Computed values

HSEsol gives Co2FeSi (space group Fm-3m) a volume of 10.8 Å³ per atom.
r2SCAN gives ordered AgIn₀.₅Al₀.₅S₀.₅Se₁.₅ (space group P1, triclinic) a theoretical band gap of 1.19 eV.
PBEsol predicts that Ni2Mo2Si3Ge (space group P4mm) has a density of states within about 0.2 eV of the Fermi level of 0.728 states/eV per atom.
HSE06 predicts that Hg₂SiTe₄ (space group P1, triclinic) has a theoretical band gap of 1.08 eV.
r2SCAN gives Fe5Ga (space group P-3m1) a density of 8.049 g/cm³, a mean distance to the nearest neighbour of 2.474 Å, a lattice constant a of 4.067 Å, a lattice constant c of 5.025 Å and a mean distance from the Ga site to its 8 nearest neighbours of 2.519 Å.
HSE06+D3 gives C₁₄H₁₀N₄O₄ (space group P-1, triclinic) (at 1 GPa) a lattice constant a of 3.605 Å, a lattice constant b of 7.402 Å, a lattice constant c of 12.09 Å, a density of 1.583 g/cm³, a mean distance to the nearest neighbour of 1.138 Å and a shortest distance from N to its first shell of neighbours of 1.153 Å. Measurements on C14H10N4O4 (P-1) find a = 3.684, b = 7.582, c = 12.451 Å (single crystal, 298 K, single-crystal X-ray diffraction, on the paper's own axes).
MACE-MPA-0 (machine-learned potential) predicts that Pd₂B (space group P6₃/mmc, hexagonal) has an elastic constant C44 of 23.68 GPa, a Poisson's ratio (Hill average) of 0.388, a longitudinal speed of sound in a polycrystal of 4.446 km/s, a transverse speed of sound in a polycrystal of 1.901 km/s and an elastic Debye temperature of 272.7 K.
r2SCAN gives Ni₇AlGe₂ (space group I4/mmm, tetragonal) (+1.5% biaxial strain in the (001) plane) a volume of 12.4 Å³ per atom.
BEEF-vdW gives SnAu₂SbBi₂ (space group Cm, monoclinic) a volume of 29.1 Å³ per atom.
LDA predicts that SnReSe₄ (space group C2/m, monoclinic) has a net magnetic moment of 0.14 μB per atom.
rMS-RPBEl gives ordered Sn₀.₅Ge₀.₅AuP₂ (space group I-42m, tetragonal) a formation energy of 0.04 eV per atom.
PBEsol gives LiSmAu₂P₂ (space group P-3m1, trigonal) a density of states within about 0.2 eV of the Fermi level of 1.518 states/eV per atom, a spin polarisation near the Fermi level of 86.97 % and a largest spin moment on one atom of 5.322 μB.
r2SCAN predicts that HfGeO4 (space group I41/a) (-1.2% biaxial strain in the (110) plane) has an onset of strong absorption (10 per μm) of 5.409 eV, a reflectance at 589 nm of 12.42 %, a refractive index at 589 nm of 2.089, an extinction coefficient at 589 nm of 0.000, a refractive index at 193 nm of 2.621 and an extinction coefficient at 193 nm of 0.345.
SCAN gives SrCd5Bi4 (space group P-3m1) (+1% uniaxial strain along [11-20]) a density of states within about 0.2 eV of the Fermi level of 0.246 states/eV per atom.
HSE06 gives AgZn₅ (space group I4/mcm, tetragonal) a theoretical band gap of 0.00 eV.
r2SCAN+D3(BJ) predicts that antimony oxysulfide (space group C2/m, monoclinic) has a formation energy of -0.75 eV per atom.
r2SCAN predicts that Sc₃CoGa₃Ge₂ (space group P-62m, hexagonal) has a lattice constant a of 6.630 Å, a lattice constant c of 3.937 Å, a density of 6.073 g/cm³ and a mean distance to the nearest neighbour of 2.571 Å.
PBEsol predicts that LiICl₂ (space group P6₃/mmc, hexagonal) (at 1 GPa) has a volume of 25.2 Å³ per atom.
rev-vdW-DF2 gives GaBN₂ (space group P-6m2, hexagonal) (at 1 GPa) a mean electron effective mass of 0.53 electron masses.
PBEsol gives Au₂NiIn (space group I4/mmm, tetragonal) (remark: without LO-TO splitting) a highest zone-center phonon frequency of 175 cm⁻¹.
PBEsol0 gives CaCoF₅ (space group C2/m, monoclinic) (-3% biaxial strain in the (001) plane) a theoretical band gap of 5.05 eV.
HSE06+D3 gives C₂₄H₁₄N₂O₂Se₂ (space group P2₁/c, monoclinic) a theoretical band gap of 1.64 eV.
HSE06 gives Y₂PbC (space group P6₃/mmc, hexagonal) (on the lattice of Y2SnC) a density of states within about 0.2 eV of the Fermi level of 0.330 states/eV per atom.
SOGGA predicts that MnFe₂MgN (space group P4/mmm, tetragonal) has an orbital moment of the most magnetic element of 0.032 μB, a Poisson's ratio (Hill average) of 0.266, a longitudinal speed of sound in a polycrystal of 7.404 km/s, a transverse speed of sound in a polycrystal of 4.183 km/s and an elastic Debye temperature of 629.8 K.
SOGGA predicts that Ca₃CePd₄ (space group P4/mmm, tetragonal) has a volume of 21.1 Å³ per atom.
MACE-MPA-0 (machine-learned potential) gives FeGaIn (space group Pmmm, orthorhombic) a lowest optical phonon at the zone centre (negative if imaginary) of 85.75 cm⁻¹.
HSE06 gives PdSn₆ (space group P4/mmm, tetragonal) a volume of 25.4 Å³ per atom.
PBEsol predicts that ordered Hf₀.₅Zr₀.₅SiC₂ (space group P3m1, trigonal) (+3% biaxial strain in the (0001) plane) has an onset of strong absorption (10 per μm) of 1.102 eV, a reflectance at 589 nm of 31.25 %, a refractive index at 589 nm of 3.386, an extinction coefficient at 589 nm of 0.681, a refractive index at 193 nm of 2.107 and an extinction coefficient at 193 nm of 2.495.
PBEsol+DMFT gives gallium orthovanadate (space group Cmcm, orthorhombic) a largest lasting moment of a d shell in the paramagnet of 0.000 μB and a largest instantaneous moment of a d shell of 1.473 μB.
PET-MAD-S 1.6 (machine-learned potential) predicts that Mo₆SnPb (space group P4/mmm, tetragonal) has a shear modulus (Hill average) of 63.12 GPa, a Young's modulus (Hill average) of 171.3 GPa, an elastic constant C11 of 290.2 GPa, an elastic constant C12 of 150.1 GPa, an elastic constant C13 of 155.8 GPa and an elastic constant C33 of 292.7 GPa.
HSE06+D3(BJ) gives C26H12Br4GaS14 (space group P21/m) (+1.6% biaxial strain in the (001) plane) a theoretical band gap of 0.00 eV.
SCAN gives BaCaRuGaO6 (space group F-43m) (remark: not the ground state) a mean electron effective mass of 1.14 electron masses.